Computed values

PBE run on TiMo₂IrO₈ [P2/m] (remark: doubtful) finished: DOS near EF (about ±0.4 eV) = 0.416 states/eV per atom, maximum spin magnetic moment on a single atom = 1.277 μ_B
SevenNet-l3i5+D3(BJ) (machine-learned potential) run on Mo₂Se₃Te [Pmm2] finished: enthalpy of formation = -0.6 eV per atom
PBEsol run on WS₂ (tungsten disulfide), vanadium substitutional on W in a sheet, under +0.5% of biaxial strain in its plane, 14.3% V finished: height difference Δz between the highest and lowest atoms = 3.122 Å, doped-site bond distance d_avg, averaged over the 6 nearest neighbours = 2.347 Å, change in the in-plane area per atom = 0.000 %
PBE run on Al₂NP [P3m1], (112̄0)-oriented surface, 7.0 Å film finished: electron affinity = 3.8 eV
PBEsol+D3(BJ) run on gamma-InSe [R3m], sheet, 2 layers finished: electron affinity = 4.5 eV; vs experiment: InSe (layered, R3m): electron affinity 4.45 eV (few layers)
r²SCAN run on Lu2Si3N4O3 [P-421m], (100) surface, 3.8 Å film finished: surface energy σ = 1.9 J/m²
PBE+D3(BJ) run on CdI2-type MgI2 [P-3m1], sheet, 2 layers finished: theoretical E_gap = 3.6 eV
r²SCAN run on Ga₅InAs₆ [P3m1], neutral interstitial Li, 36-atom cell finished: largest displacement magnitude among host-lattice atoms = 0.081 Å
PBE run on VPtS2Se2, sheet finished: a-axis lattice constant = 3.452 Å, unit cell dimension b = 6.166 Å, mean nearest-neighbor separation = 2.442 Å, height difference Δz between the highest and lowest atoms = 3.027 Å, mean nearest-neighbour (NN) distance of platinum for a coordination number of 6 = 2.485 Å
PBE run on BaSrMg2 [Cm], (010) surface, 8.1 Å film finished: mean nearest-neighbor separation = 3.291 Å, geometric slab thickness excluding atomic radii = 6.301 Å, smallest interatomic separation = 2.919 Å
PBE run on Li2TaNbO6 [R-3], (11-20) surface, 7.7 Å film (remark: doubtful: it includes the strain energy of another functional's geometry) finished: surface energy σ = 1.1 J/m²
PBE run on FeCu₃ [P4/mmm], (110)-oriented surface, 5.4 Å film finished: net magnetization = 0.7 μB per atom